{"formula": "In3AsSe3", "sg": "R3m", "xc": "HSE06+D3", "net magnetization [μ_B/atom]": 0.00}
{"formula": "BaAgSn₃", "sg": "I4mm, No. 107", "xc": "DFT (r2SCAN)", "net magnetization [μ_B/atom]": 0.00}
{"formula": "AgPb₂HgO₆", "sg": "Cmmm, No. 65", "xc": "DFT (r2SCAN)", "maximum local moment m_max [μB]": 0.21, "μ0M [T]": 0.00, "Fermi-level spin polarization magnitude [%]": 0.0, "lowest energy among non-FM spin configurations, referenced to FM [meV per magnetic atom]": -4.7}
{"formula": "NaAlSi", "sg": "P4/nmm, No. 129", "xc": "DFT (r2SCAN)", "ΔHf [eV per atom]": -0.14}
{"formula": "NaSnP", "sg": "P63mc", "case": "temperature: 300", "xc": "Boltzmann equation in PET-MAD, on a structure that the potential relaxed and DFT didn't", "proportion of lattice thermal conductivity due to interband phonon tunnelling at 300 K (Boltzmann transport, machine-learned interatomic potential) [%]": 1, "4ph share of the total scattering rate of heat-carrying phonons at 300 K (phonon BTE with an ML potential) [%]": 16, "Λ at κ_cum/κL = 0.5 (MLP-based phonon BTE, 300 K) [nm]": 27.2}
{"formula": "GaAlGeO₅", "sg": "C2/m, No. 12", "xc": "hybrid DFT (HSE06)", "calculated Eg [eV]": 5.20}
{"formula": "Nb₅W", "sg": "P4/mmm, No. 123", "xc": "DFT (PBEsol)", "Allen–Dynes logarithmic average frequency [meV]": 14.1, "λL (clean limit) [nm]": 35, "ξ_clean [nm]": 48, "Fermi-surface variation of the superconducting energy gap Δ [%]": 32, "electron–phonon coupling constant times mean square phonon energy [meV²]": 291}
{"formula": "Rb2ZnTiO4", "sg": "I-4", "case": "wavelength: 1064", "xc": "at 1064 nm, r2SCAN carried to HSE06's gap by Miller's rule", "maximum phase-matched d_eff at 1064 nm [pm/V]": 4.18, "NLO FOM d²/n³ (phase-matched, 1064 nm) [pm²/V²]": 3.30, "powder SHG coefficient at 1064 nm [pm/V]": 3.63, "d_max at 1064 nm for E(2ω) ∥ E(ω) [pm/V]": 4.95}
{"formula": "Ni₃PdBe₄", "sg": "Im3̄m, No. 229", "xc": "DFT (r2SCAN)", "ΔHf [eV per atom]": -0.45}
{"formula": "RbB3O5", "sg": "P212121", "xc": "DFT (r2SCAN)", "crystal density [g/cc]": 2.92, "formation energy with respect to competing phases [meV/atom]": -2, "E_coh [eV per atom]": 6.31}
{"formula": "CdGa2O4", "sg": "Fd-3m", "case": "temperature: 300", "xc": "PET-OMAD, anharmonic (SCPH), on a structure that the potential relaxed and DFT didn't", "lowest static phonon frequency in the supercell at 300 K (SCPH, machine-learned potential) [cm^-1]": 63, "lowest cell-doubling ω_static (SCPH, 300 K, MLIP) [cm^-1]": 63, "lattice anharmonicity σ from SCPH calculations at 300 K with a machine-learned force field": 0.26, "MLIP-based SCPH lattice vibrational free energy at 300 K [meV/atom]": 33.9, "dynamical stabilization temperature (SCPH, machine-learned potential) [K]": 0.0}
{"formula": "K₂TiNiAs₂", "sg": "P4̄m2, No. 115", "xc": "r2SCAN+rVV10", "net magnetization [μ_B/atom]": 0.00}
{"formula": "NaScO₂", "sg": "C2/c, No. 15", "xc": "r2SCAN+rVV10", "net magnetization [μ_B/atom]": 0.00}
{"formula": "CaGa2As2", "sg": "R-3m", "xc": "hybrid DFT (HSE06)", "calculated Eg [eV]": 0.41}
{"formula": "sodium antimonate", "sg": "Cmcm, No. 63", "case": "temperature: 300", "xc": "Boltzmann equation in PET-MAD, on a structure that the potential relaxed and DFT didn't", "proportion of lattice thermal conductivity due to interband phonon tunnelling at 300 K (Boltzmann transport, machine-learned interatomic potential) [%]": 2, "4ph share of the total scattering rate of heat-carrying phonons at 300 K (phonon BTE with an ML potential) [%]": 11, "Λ at κ_cum/κL = 0.5 (MLP-based phonon BTE, 300 K) [nm]": 22.5}
{"formula": "Cs₂ZnInCl₅", "sg": "I4/mcm, No. 140", "xc": "r2SCAN+rVV10", "ΔHf [eV per atom]": -1.75}
{"formula": "AuAlTe₂", "sg": "I4̄2d, No. 122", "case": "spin-unpolarized", "xc": "r2SCAN+rVV10", "ΔHf [eV per atom]": -0.30}
{"formula": "LiNbO3-type ZnSnO3", "sg": "R3c", "case": "wavelength: 800", "xc": "crystal optics for second-harmonic generation (r2SCAN's bands, shifted to HSE06's gap)", "birefringence at 800 nm": 0.035, "short-wavelength phase-matching limit of the SHG output [nm]": 600}
{"formula": "K₃(CO₃)F", "sg": "R3̄c, No. 167", "xc": "r2SCAN, of the electrons alone, at long wavelengths", "RI": 1.484, "birefringence": 0.087}
{"formula": "C16 Zr2Ni", "sg": "I4/mcm", "xc": "DFT (r2SCAN)", "mean atomic volume [A^3/atom]": 18.3, "measured": "volume 18.32 Å³/atom (diffraction)"}
{"formula": "Li₆NiZn₂Si₃", "sg": "Cc, No. 9", "xc": "DFT (r2SCAN)", "ΔHf [eV per atom]": -0.32}
{"formula": "BaAl₂", "sg": "Fd3̄m, No. 227", "xc": "DFT (r2SCAN)", "net magnetization [μ_B/atom]": 0.00}
{"formula": "Sr₂OsH₆", "sg": "Fm3̄m, No. 225", "xc": "r2SCAN+rVV10", "crystal density [g/cc]": 5.67, "formation energy with respect to competing phases [meV/atom]": -181, "E_coh [eV per atom]": 3.64}
{"formula": "Ge₃TeI₂Br₂", "sg": "C2, No. 5", "xc": "r2SCAN with spin-orbit coupling", "VBM spin splitting (r2SCAN) [meV]": 5, "CBM spin splitting (r2SCAN) [meV]": 13, "r²SCAN conduction-band-edge Rashba constant [eV Å]": 0.32, "fraction of the CBM spin texture along a single axis (r2SCAN) [%]": 54, "overall single-axis fraction of the CBM spin texture (r2SCAN) [%]": 54}
{"formula": "Y₂BiO₂", "sg": "I4/mmm, No. 139", "xc": "r2SCAN+rVV10", "lowest of the three principal plasma energies [eV]": 0.29, "total solar absorptance of a smooth, flat surface [%]": 45, "LSPR quality factor −ε′/ε″ (λ = 633 nm)": 0.00, "optical reflectance for 633 nm light [%]": 65, "daylight transmittance at a film thickness of 10 nm [%]": 95, "polarization contrast in reflectance at 633 nm [points]": 64}
{"formula": "CaPtAl₆", "sg": "P4/mmm, No. 123", "case": "wavelength: 633, thickness: 10", "xc": "PBE, from the optical spectrum", "intraband plasma frequency [eV]": 5.05}
{"formula": "SrIn₂", "sg": "P6₃/mmc, No. 194", "xc": "DFT (r2SCAN)", "crystal density [g/cc]": 5.90, "formation energy with respect to competing phases [meV/atom]": -64, "E_coh [eV per atom]": 2.82, "density of states at the Fermi level [per eV per atom]": 0.11}
{"formula": "SrCoP", "sg": "P6₃/mmc, No. 194", "xc": "DFT (r2SCAN)", "net magnetization [μ_B/atom]": 0.00}
{"formula": "CsNa₂AsS₄", "sg": "I4̄2m, No. 121", "xc": "GW (G₀W₀@r2SCAN)", "calculated Eg [eV]": 4.35}
{"formula": "Pd₂AgBi", "sg": "Fm3̄m, No. 225", "xc": "DFT (r2SCAN)", "mean atomic volume [A^3/atom]": 18.2}
{"formula": "NiMn₂F₆", "sg": "R3, No. 146", "xc": "PBE+U", "ΔHf [eV per atom]": -2.75}
{"formula": "BaCaPBr", "sg": "R3m, No. 160", "xc": "r2SCAN+rVV10", "mean atomic volume [A^3/atom]": 31.5}